Simulation summary

crystal, symmetry, case, theory, remark, result, experiment
orthorhombic GeS, Pnma, -, rev-vdW-DF2, -, maximum first-shell S–neighbour separation r_max 2.467 Å, -
tetragonal LaMnBiO, P4/nmm, external pressure of 4 GPa, DFT-r2SCAN, -, m_e* 2.90 m₀, -
rhombohedral YAlO₃, R3̄c, ε_biax = -1.5% in the (0001) plane, DFT-PBE, without LO-TO splitting, top zone-centre optical mode 768 1/cm, -
rocksalt HfN, -, -, DFT-PBE, -, elastic constant C44 126.1 GPa; Poisson's ratio (Hill) 0.249; polycrystalline longitudinal elastic wave velocity v_l 5.934 km s⁻¹; v_t (polycrystal) 3.431 km s⁻¹; elastic-constant Debye temperature T_D 501.3 K, "C44 150 GPa (rock salt), Poisson's ratio 0.25 (cubic), Debye temperature 291 K (NaCl type, 298 K, diffraction, X-ray Debye-Waller factors)"
orthorhombic AlGaAsP, Pmm2, ε_biax = -1.2% in the (010) plane, PET-OMAD-S (machine-learned potential), -, cell volume per atom 21 Å³/atom, -
NaCoZrF7, Cmcm, -, DFT-r2SCAN, -, magnetic moment 0.3 Bohr magnetons per atom, -
orthorhombic WMoO₆, Amm2, +2.25% shear deformation between [010] and [001], DFT-PBE, -, energy relative to the unstrained structure 0.821 meV atom⁻¹; τ 0.806 GPa, -
β-Si3N4, P63/m, started as P63, DFT-PBE, -, cell volume per atom 11 Å³/atom, "volume 10.39 Å³/atom (150 K, diffraction)"
yellow TlI, -, -, r2SCAN+rVV10, -, cell volume per atom 39 Å³/atom, volume 38.86 Å³/atom (diffraction)
trigonal Fe₂Co₅Cu₃, P3m1, -, EAM (force field), -, cell volume per atom 11 Å³/atom, -
hexagonal WP, P6₃/mmc, -, PET-OMat-S (machine-learned potential), -, energy relative to the WC-type phase 698.2 meV atom⁻¹, -
rhombohedral In₆O, R3̄m, -, DFT-r2SCAN, -, cell volume per atom 31 Å³/atom, -
orthorhombic Mg₂TiB₆, Cmmm, -, DFT-PBE, -, formation enthalpy -0.4 eV atom⁻¹, -
orthorhombic MgZnF₄, Cmmm, -, RPBE, -, formation enthalpy -3.0 eV atom⁻¹, -
hexagonal WMoS₂Se₂, P6̄m2, ε_biax = -4.5% in the (0001) plane, HSE06@PBE, -, computed energy gap 1.3 eV, "WMoS2Se2 (alloy, P63/mmc): optical gap 1.74 eV (nanostructure, UV-Vis absorbance)"
hexagonal BN, P6̄m2, -, GW (G₀W₀@PBE), -, computed minimum direct band gap 6.125 eV, "BN (hexagonal layered, P63/mmc): smallest direct gap 6.36 eV (film, 300 K, photocurrent excitation spectroscopy)"